First-principles data

[HSE06] cadmium mercury zinc selenide Cd2Hg2ZnSe5 in R3m, no. 160, -1.2% equibiaxial strain in (10-10): volume = 27.7 Å³ per atom
[HSE06] sodium mercury indium telluride Na3Hg2In3Te8 in P-4, no. 81: formation energy = -0.60 eV per atom
[PBEsol] Fe3PdO in Pm-3m: magnetic moment = 1.57 μB per atom
[PBEsol] intermetallic LaCuGa2 in R-3m, no. 166: density of states within about 0.2 eV of the Fermi level = 0.533 states/eV per atom, mean Fermi velocity = 4.796 10⁵ m/s, shear modulus (Hill average) = 45.51 GPa, Young's modulus (Hill average) = 115.0 GPa, elastic constant C11 = 159.0 GPa, elastic constant C12 = 51.02 GPa
[PET-OMat-S (machine-learned potential)] intermetallic Nb3MoRu2 in P4/mmm, no. 123: volume = 16.4 Å³ per atom
[r2SCAN] Rh4As4SO3 in Cm, no. 8: volume = 14.6 Å³ per atom
[r2SCAN] CaCu2Sn in R-3m: lowest optical phonon at the zone centre (negative if imaginary) = 41.04 cm⁻¹, resistivity from phonons at 300 K (in the basal plane) = 15.65 μΩ cm, resistivity from phonons at 300 K (along c) = 63.07 μΩ cm, electron-phonon coupling constant λ = 0.386, electrons' mean free path at 300 K = 9.925 nm
[LDA] intermetallic BaAl2Sn2 in I4/mmm, no. 139: calculated band gap = 0.00 eV
[r2SCAN] In4GaAs4Sb in R3m: formation energy = -0.33 eV per atom
[MACE-MPA-0 (machine-learned potential)] intermetallic BaCu2 in P6/mmm, no. 191, lattice parameters set to BaAu2 values: lowest optical phonon at the zone centre (negative if imaginary) = 58.58 cm⁻¹
[r2SCAN] lanthanum nickel platinum silicide La4Ni3PtSi4 in C2, no. 5: formation energy = -0.86 eV per atom
[r2SCAN] Pt4Si3Ge in Pm, no. 6, uniaxial [001] strain of -1%: lattice constant a = 5.678 Å, lattice constant b = 3.642 Å, lattice constant c = 5.948 Å, density = 12.65 g/cm³, mean distance to the nearest neighbour = 2.423 Å, shortest distance from Pt to its first shell of neighbours = 2.399 Å
[LDA] calcium indium tin oxide CaIn2SnO6 in R3, no. 146, +0.75% equibiaxial strain in (10-10): volume = 12.9 Å³ per atom
[PBEsol+U] ZnCN2 in R-3m, no. 166, -2.4% equibiaxial strain in (11-20): energy relative to the unstrained cell = 12.52 meV/atom, mean in-plane stress, positive in tension = -8.009 GPa
[PET-OMAD-S+D3(BJ) (machine-learned potential)] B8 BaO: lowest optical phonon at the zone centre (negative if imaginary) = 86.40 cm⁻¹, mean lattice thermal conductivity at 300 K = 5.364 W/(m K), lattice thermal conductivity across the c axis at 300 K = 4.727 W/(m K), lattice thermal conductivity along the c axis at 300 K = 6.636 W/(m K), mean lattice thermal conductivity at 300 K with a single isotope of each element = 5.378 W/(m K); vs lab value: BaO (Fm-3m): thermal conductivity 3 W/(m K) (ceramic, 298 K), thermal conductivity 2.3 W/(m K) (300 K)
[r2SCAN] sodium lutetium oxide NaLuO2 in P6_3/mmc, no. 194, under 2 GPa pressure: static dielectric constant = 13.0